Calculated properties

Formula; Space group; Case; Theory; Remark; Result; observed
α-N; Pa3̄; at 3 GPa; vdW-DF-cx; -; computed band-gap energy 6.45 eV; N2 (Pa-3): optical gap 8.5 eV (film, 6 K, VUV absorption)
CuAg₂SnTe₄; I4̄2m; -; HSE06 hybrid DFT; -; formation energy per atom -0.18 eV/atom; -
NbWPd₂; Pmmm; -; r2SCAN meta-GGA; doubtful; mean Fermi velocity ⟨vF⟩ 4.291 10⁵ m/s; -
Cs₄TeHI; I4mm; -; rMGGAC; doubtful; hole effective mass (harmonic mean over directions) 1.897 m0; -
SrMgPtSi2; F222; -; HSE06 hybrid DFT; -; computed band-gap energy 0.00 eV; -
Fe₂Co; P3̄m1; biaxially strained by -3% in the (0001) plane; EAM (force field); -; volume per atom 11.0 Å^3/atom; -
Ga₂Al₂N₃P; Cmm2; biaxially strained by +0.5% in the (001) plane; PET-MAD-S 1.6 (machine-learned potential); -; lowest zone-center optical phonon frequency (negative if imaginary) 158.3 1/cm; -
Hf₂RuRh; Fm3̄m; keeping the Ti₂RuRh lattice; MS-PBEl; -; "density of states within about 0.2 eV of the Fermi energy 0.633 states/eV per atom; mean Fermi velocity ⟨vF⟩ 5.069 10⁵ m/s"; -
BeTa; Cmcm; -; HSE06 hybrid DFT; -; computed band-gap energy 0.00 eV; -
Cu₂ZnSnS₂TeSe; Cm; -; DFT (PBEsol); -; formation energy per atom -0.35 eV/atom; -
InSc; P4/mmm; -; DFT (PBEsol); -; volume per atom 21.6 Å^3/atom; -
eta-Mn3N2; I4/mmm; +3% biaxial strain in the (001) plane; AM05; -; net spin moment 0.00 μB per atom; -
Y₂IrAgC; P4/mmm; -; r2SCAN meta-GGA; -; formation energy per atom -0.65 eV/atom; -
ordered InSbS₁.₅Se₁.₅; R3m; biaxially strained by +1% in the (0001) plane; HSE06+D3(BJ); -; volume per atom 23.8 Å^3/atom; -
Hf₆Al₃C₂N; C2/m; -; PET-OMat-S (machine-learned potential); -; "vt (polycrystal) 2.870 km/s; Debye temperature from elastic constants 373.0 K"; -
ordered Ba₀.₇₅Ca₀.₂₅PAs; Cm; -; HSE06 hybrid DFT; doubtful: it includes the strain energy of another functional's geometry; enthalpy of mixing ΔH_mix from the P21/m end members BaPAs and CaPAs 20.95 meV per atom; -
LiScCl₄; P2/m; -; HSE06+D3; -; volume per atom 23.4 Å^3/atom; -
AlAsO₄; Cmmm; -; DFT (PBEsol); -; orientationally averaged refractive index in the long-wavelength limit 2.026; AlAsO4 (trigonal, P3121): refractive index 1.596 (at 589.6 nm)
kesterite Cu₂ZnSnSe₄; -; biaxially strained by +1% in the (001) plane; PET-MAD-S 1.6 (machine-learned potential); -; volume per atom 23.4 Å^3/atom; unstrained Cu2ZnSnSe4 (I-42m): volume 22.93 Å³/atom (diffraction)
Be₃Hg₂Se₃Te₂; Cm; -; DFT (PBEsol); -; "ρ_calc 6.652 g/cc; mean nearest-neighbor separation 2.349 Å; a 21.19 Å; unit-cell edge length b 3.976 Å; cell length c 5.636 Å; conventional unit-cell parameter β 104.6 deg"; -
Mg6InSn; P4/mmm; -; HSE06 hybrid DFT; -; bulk modulus K 44 GPa; -
ordered LiBa₀.₅Ca₀.₅As; P3̄m1; -; DFT-LDA; -; bulk modulus K 48 GPa; -
YScInN₃; P3m1; biaxially strained by -2.25% in the (101̄0) plane; PET-MAD-S 1.6 (machine-learned potential); -; "ΔE vs. the undeformed cell 15.66 meV per atom; average in-plane stress (tensile positive) -9.100 GPa"; -
Al₃P₂As; Pmn2₁; -; GFN1-xTB (tight binding); -; Debye temperature from elastic constants 420.2 K; -
BaZn2Sn; R-3m; -; r²SCAN+SOC; -; formation energy per atom -0.29 eV/atom; -
Na2Se5; C2/m; -; DFT (PBEsol); without LO-TO splitting; ω_max(Γ) 233 1/cm; -
WIrTiAl; F4̄3m; -; LDA (VWN); -; net spin moment 0.00 μB per atom; -
PS; C2/c; -; rVV10; -; volume per atom 23.4 Å^3/atom; volume 23.57 Å³/atom (diffraction)
Ca₂Al₃; Immm; -; MACE-MPA-0 (machine-learned potential); -; volume per atom 24.5 Å^3/atom; -
ordered Ge₀.₅Si₀.₅NbSb; P4̄m2; -; mBEEF; -; density of states within about 0.2 eV of the Fermi energy 0.163 states/eV per atom; -
VWS₃Se; P3m1; -; r²SCAN+D3(BJ); -; lowest zone-center optical phonon frequency (negative if imaginary) 26.92 1/cm; -
ordered GaP₀.₅Sb₀.₅; Cm; -; HSE06 hybrid DFT; -; mean separation ⟨d⟩ between antimony and its 4 closest neighbors 2.615 Å; -